Computed values

PBE gives FeCo₂Ni (No. 139) a calculated energy band gap of 0.00 eV. r2SCAN predicts that an isolated sheet of TiSnS₄ has a calculated energy band gap of 0.32 eV. r²SCAN+rVV10 predicts that Ti₃VC₂N₂ (No. 8) (-3.6% biaxial strain parallel to (001)) has a calculated energy band gap of 0.00 eV. LDA predicts that Pt₃Ge₃BC (No. 38) has a calculated energy band gap of 0.00 eV. LDA gives ordered Ti₀.₅Zr₀.₅O₂ (No. 166) a calculated energy band gap of 1.49 eV. Experimentally, Ti0.5Zr0.5O2 (alloy, Pbcn) has a band gap of 3.65 eV (diffuse reflectance at room temperature). PBE+D3(BJ) gives ordered In₀.₂₅Ga₀.₂₅Al₀.₅N (No. 111) a calculated energy band gap of 1.94 eV. LDA gives ordered InCl₀.₅I₀.₅ (No. 38) (uniaxial strain ∥ [010]: +1.5%, transverse dimensions constant) a calculated energy band gap of 0.58 eV. PBE+D3 gives ordered GaAs₀.₄Sb₀.₆ (No. 160) (-3% uniaxial deformation along [0001]) a calculated energy band gap of 0.00 eV. r²SCAN+D3(BJ) gives Ga3AlAs4 (P-4m2) (-1% biaxial strain in the (001) plane) a calculated energy band gap of 1.44 eV. Experiment gives Ga0.75Al0.25As (alloy, F-43m) a band gap of 1.81 eV (film, 300 K, direct, reflectivity). PBE predicts that PtPdAuIn (No. 25) (+1% biaxial strain parallel to (001)) has a calculated energy band gap of 0.00 eV. r2SCAN predicts that ordered Cd₀.₂₅Zn₀.₇₅Te (No. 156) has a calculated energy band gap of 1.52 eV. PBEsol gives quartz (SiO₂) (No. 152) a calculated energy band gap of 5.69 eV. In experiments on SiO2 (P3121), the band gap is 9.0 eV (quartz, approximate). HSE06 predicts that ordered Ta₁.₅Nb₀.₅O₅ (No. 38) (+1% uniaxial deformation along [100]) has a calculated energy band gap of 4.14 eV. r²SCAN0 gives SrTiO₃ (No. 160) (fixed BaTiO₃ cell) a calculated energy band gap of 5.15 eV. In experiments on SrTiO3 (perovskite), the band gap is 3.2 eV (n-type anode, band-gap light photon energy). PBEsol gives w-BN (P63mc) (-1% biaxial strain in the (11-20) plane) a calculated energy band gap of 4.89 eV. Experimentally, unstrained BN (hexagonal, P63/mmc) has a band gap of 6.4 eV (approximate). GW (G₀W₀@PBE) gives hexagonal LiO (uniaxial strain ∥ [11-20]: +1%, transverse dimensions constant) a calculated energy band gap of 5.32 eV. Measurements on unstrained LiO (P63/mmc) find an optical gap of 3.0 eV (powder, 295 K, UV/Vis diffuse reflectance). revTPSS gives Fe₂Co₃Au₃ (No. 115) a calculated energy band gap of 0.00 eV. r2SCAN gives Mn6IrPd (P-6m2) (-1.6% uniaxial strain along [0001]) a calculated energy band gap of 0.00 eV. optB88-vdW predicts that SnSi₂C₃ (No. 156) has a calculated energy band gap of 0.00 eV. WC gives NbSTe (No. 164) a calculated energy band gap of 0.00 eV. r²SCAN+D3(BJ) gives α-LiAlO₂ (+1.5% biaxial strain parallel to (0001)) a calculated energy band gap of 6.96 eV. PBE predicts that PtAgPb (No. 74) (strained +1.5% in shear between [010] and [100]) has a calculated energy band gap of 0.00 eV. PBEsol predicts that TlPbI₂Br (No. 123) has a calculated energy band gap of 1.04 eV. rev-vdW-DF2 predicts that Sr3Co2O5Cl2 (I4/mmm) has a calculated energy band gap of 0.00 eV. HSE06@PBE gives CdZnSnO4 (Imma) a calculated energy band gap of 2.06 eV. GW (G₀W₀@PBE) gives ordered In₀.₅Ga₀.₂₅Al₀.₂₅N (No. 6) a calculated energy band gap of 1.14 eV. HSE06@PBE predicts that GeBi₂Sb₂Te₇ (No. 156) (strained +1.5% in shear between [1-100] and [0001]) (remark: doubtful: the step to a band edge, which was taken from another method's bands, may not hold here) has a calculated energy band gap of 0.46 eV. PBEsol gives ordered Hf₀.₂₅Zr₀.₇₅O₂ (No. 12) a calculated energy band gap of 3.56 eV. LDA predicts that W₃Co₂Ni (No. 164) has a calculated energy band gap of 0.00 eV. WC predicts that V2MoS6 (P42/mnm) (at 15 GPa) has a calculated energy band gap of 0.00 eV. HSE06@PBE gives BaCdC₂O₆ (No. 166) (fixed BaMgC₂O₆ cell) a calculated energy band gap of 5.24 eV. PBE gives Fe₂Ru₃Ni₃ (No. 47) a calculated energy band gap of 0.00 eV.